First-principles data

Crystal & Space group & Theory & Result & experiment \\
\hline
Ag5Co2F12 & C2/m & r2SCAN+U & B/G 4.47; speed of sound (longitudinal) 3.61 km/s; v$_{t}$ 1.50 km/s; average acoustic velocity 1.69 km/s; Debye temperature θ$_{D}$ 208 K; minimum lattice contribution to the thermal conductivity 0.63 W/(m·K) & - \\
SrEuCl$_{4}$ & No. 123 & r2SCAN+rVV10 & electron DOS mass m$_{de}$ 0.50 m₀; effective density of states at the conduction band edge at room temperature 9e+18 per cm³; energy offset of the next same-spin conduction band 0.07 eV; ΔE from CBM to opposite-spin CBM 0.38 eV; hole DOS mass m$_{dh}$ 17 m₀; effective density of states in the valence band at room temperature 1.8e+21 per cm³ & - \\
Mg$_{3}$In$_{2}$Bi & No. 123 & DFT (r2SCAN) & mean Bader charge on magnesium atoms 1.40 e; mean Bader charge on indium atoms -1.51 e; mean Bader charge on bismuth atoms -1.19 e & - \\
LiBaUN$_{3}$ & No. 11 & DFT (r2SCAN) & electron DOS mass m$_{de}$ 7.6 m₀; effective density of states at the conduction band edge at room temperature 5.2e+20 per cm³; energy offset of the second conduction band from the first 0.07 eV; m$_{h}$ 1.9 m₀; hole DOS mass m$_{dh}$ 2.9 m₀; effective density of states in the valence band at room temperature 1.2e+20 per cm³ & - \\
YRuAl & No. 62 & DFT (r2SCAN) & Y 4d PDOS at E$_{F}$ (states/eV/Y atom) 0.37; Ru 4d PDOS at E$_{F}$ (states/eV/Ru atom) 0.51; Al 3p PDOS at E$_{F}$ (states/eV/Al atom) 0.35 & - \\
NbMo$_{2}$B$_{4}$ & No. 71 & DFT (r2SCAN) & size of the Mo NMR quadrupolar coupling C$_{Q}$ 1.84 MHz; highest zero-field quadrupole resonance frequency of the Mo nuclei 0.552 MHz & - \\
Ba$_{8}$InSn$_{2}$ & No. 12 & DFT (r2SCAN) & Ba 5d PDOS at E$_{F}$ (states/eV/Ba atom) 0.33; In 5s PDOS at E$_{F}$ (states/eV/In atom) 0.012; In 5p PDOS at E$_{F}$ (states/eV/In atom) 0.22; Sn 5s PDOS at E$_{F}$ (states/eV/Sn atom) 0.015; Sn 5p PDOS at E$_{F}$ (states/eV/Sn atom) 0.059 & - \\
C$_{18}$H$_{18}$ClN$_{3}$O$_{4}$ & No. 1 & r2SCAN+rVV10 & cell volume per atom 9.5 Å3/atom & volume = 9.96 Å³/atom (120 K, diffraction) \\
K3PbCe2S6 & C2/m & r2SCAN+rVV10 & absolute value of the spin moment μ$_{S}$ at the Ce site (SOC included) 0.54 Bohr magnetons & - \\
CuVF$_{6}$ & No. 139 & DFT (r2SCAN) & number of electrons in occupied 3d states per Cu atom 9.0; centroid of the occupied Cu 3d PDOS (E$_{VBM}$ = 0) -2.76 eV; number of electrons in occupied 3d states per V atom 2.7; centroid of the occupied V 3d PDOS (E$_{VBM}$ = 0) -4.35 eV; number of electrons in occupied 2p states per F atom 5.6; centroid of the occupied F 2p PDOS (E$_{VBM}$ = 0) -4.74 eV & - \\
HfZr$_{2}$NiIr$_{2}$Ga$_{3}$ & No. 38 & DFT (r2SCAN) & second-order elastic constant C$_{44}$ 86.4 GPa; second-order elastic constant C$_{55}$ 104 GPa; second-order elastic constant C$_{66}$ 108 GPa & - \\
Sc$_{5}$Ag & No. 8 & DFT (r2SCAN) & principal EFG component V$_{zz}$ at the Ag site -4.48 ×10²¹ V/m²; Ag-site field-gradient asymmetry parameter 0.06 & - \\